PdLiAl4 (R-3m, No. 166) (at 7.5 gigapascals) was studied in PBEsol, where its mean density of states in a window of roughly ±0.2 eV centred on E_F equals 0.343 states/eV per atom.
ScCrO3 (R3c) (spins alternating (0001) planes) was studied in PBE+U (remark: doubtful: it includes the strain energy of another functional's geometry), where its energy relative to the FM-initialized state equals 29.32 meV per Cr atom.
Within MACE-MPA-0 (machine-learned potential), pyrochlore Bi2Sn2O7 (Fd-3m) is found to have a heat of formation of -1.66 eV/atom.
V2SbTe2 (P63/mmc, No. 194) (constrained to the Ni2SbTe2 lattice) was studied in rev-vdW-DF2, where its mean density of states in a window of roughly ±0.2 eV centred on E_F equals 1.040 states/eV per atom, its spin polarization around the Fermi energy equals 74.44 % and its largest single-site spin moment (m_max) equals 0.626 μB.
Within GW (G₀W₀@PBE), HgZnS2 (P63mc, No. 186) is found to have a computed electronic band gap of 1.00 eV.
Within PET-OMat-S (machine-learned potential), Ga3P2As (P3m1) is found to have a heat of formation of -0.38 eV/atom.
Within LDA, PbSi2C2Sn (P3m1, No. 156) (remark: doubtful: it includes the strain energy of another functional's geometry) is found to have a heat of formation of 0.07 eV/atom.
anatase-type ZrO2 (I41/amd, No. 141) was studied in rev-vdW-DF2, where its computed min. direct gap equals 4.066 eV. When ZrO2 (monoclinic, P21/c) is measured, the smallest direct gap is 5.3 eV (electron energy loss spectroscopy).